Computed values

1. Hf1 Rh6 Zn5 in Cmmm: r2SCAN meta-GGA Re ε_r at 633 nm wavelength 0.65, imaginary relative permittivity (2nk) at 633 nm 17
2. Gd2(C2O4)(HPO3)2·4H2O in P-1: r2SCAN meta-GGA principal component of the electric field gradient at the gadolinium site 5.07 ×10²¹ V/m², EFG asymmetry parameter η at the Gd site 0.85, abs(C_Q) for Gd 156 MHz, highest-frequency Gd NQR line 86.8 MHz, principal component of the electric field gradient at the carbon site 3.86 ×10²¹ V/m², EFG asymmetry parameter η at the C site 0.30
3. Co2 Cs1 Se2 in I4/mmm: r2SCAN meta-GGA calculated lowest direct bandgap 0.51 eV
4. Ni1 Sc1 in Cmcm: r2SCAN meta-GGA average volume per atom 16.3 Å^3/atom [observed: Ni1 Sc1 (Pm-3m): volume = 15.94 Å³/atom (diffraction)]
5. Mg2 Mn1 Pd5 in Pbam: r2SCAN meta-GGA Mn 3d projected DOS at the Fermi level (states/eV per Mn atom) 0.11, Pd 4d projected DOS at the Fermi level (states/eV per Pd atom) 0.16
6. Ba2 Ir2 Sn3 Zn1 in Cm, 193Ir Mössbauer resonance: r2SCAN meta-GGA mean isomer shift δ with respect to metallic iridium 0.06 mm/s
7. Li4 O6 Rh1 Zr1 in C2: r2SCAN shifted to the HSE06 gap calculated optical absorption onset relative to E_g 0.04 eV, lowest photon energy with direct absorption coefficient α_dir ≥ 10 μm⁻¹ 1.91 eV, 589 nm absorption coefficient due to k-conserving transitions 29 per μm, ideal solar cell efficiency η (thickness L = 0.5 μm, direct absorption) 18.2 %
8. Bi1 Br2 Gd1 O2 in P4mm: r2SCAN+rVV10 magnetization M 0.00 μB per atom
9. C16H10ClCuN5O in P-1: r2SCAN+rVV10 energy above the hull (EAH) 311 meV atom⁻¹, E_coh 5.25 eV per atom, calculated density 1.85 g/cm3
10. S6 Sb1 Ti2 in C2/m: r2SCAN+rVV10 occupied S 3p band centre relative to E_F -3.12 eV
11. Mn3 O24 P6 Sn2 V1 in R3: r2SCAN+U V 3d orbital occupancy per atom 2.9, occupied V 3d band center relative to the valence band maximum -4.08 eV, P 3p orbital occupancy per atom 1.0, occupied P 3p band center relative to the valence band maximum -6.29 eV, O 2p orbital occupancy per atom 5.0, occupied O 2p band center relative to the valence band maximum -4.14 eV
12. Ir1 Ni2 Rh1 in Cm: r2SCAN meta-GGA normalized volume derivative of the magnetic moment, (V/M)(dM/dV) 12.9, bulk modulus of elasticity 228 GPa